First-principles data

1. AlKF2Cl2 (P4/mmm, tetragonal): r2SCAN-L E_form -2.72 eV atom⁻¹
2. AlAgPdHf (F-43m, cubic): SevenNet-0 (machine-learned potential) lowest zone-centre optic mode frequency (negative when imaginary) 88.14 cm-1
3. LiGaSe2 (P-4m2): DFT (r2SCAN) average volume per atom 23.0 A^3/atom; vs experiment: LiGaSe2 (Pna21): volume = 22.98 Å³/atom (diffraction)
4. YAl2 (I4/mmm, tetragonal): hybrid DFT (HSE06) computed band-gap energy 0.00 eV; vs experiment: YAl2 (Fd-3m): band gap = 0 eV (a metal, no gap)
5. MgSi2 (R-3m, rhombohedral): hybrid DFT (HSE06) (remark: doubtful: it includes the strain energy of another functional's geometry) E_form 0.05 eV atom⁻¹
6. CdSnGeZnO4 (Pm, monoclinic), under +1.5% shear between [010] and [001]: MS-PBEl computed E_g (direct) 1.211 eV
7. Zr6CdAg (Pm-3): DFT-PBEsol incompressibility 108 GPa
8. TaSb2 (I4/mmm, tetragonal), constrained to the HfSb2 lattice: hybrid DFT (HSE06) (remark: doubtful) avg. Fermi velocity v_F 7.787 10⁵ m/s
9. CuKC2 (P4/mmm, tetragonal): rev-vdW-DF2 lowest zone-centre optic mode frequency (negative when imaginary) 47.79 cm-1
10. pyrite-type MgSe2: hybrid DFT (HSE06) computed band-gap energy 2.66 eV
11. GeNb3C3Sn (Pmm2, orthorhombic), biaxially strained by +0.5% in the (001) plane: r2SCAN-L density of states N(E) averaged over approximately E_F ± 0.2 eV 0.500 states/eV per atom
12. Li2LuBiTe4 (P2/m): DFT (r2SCAN) lowest zone-centre optic mode frequency (negative when imaginary) 34.03 cm-1, one-third of the trace of the high-frequency dielectric tensor 10.08, directionally averaged long-wavelength refractive index 3.175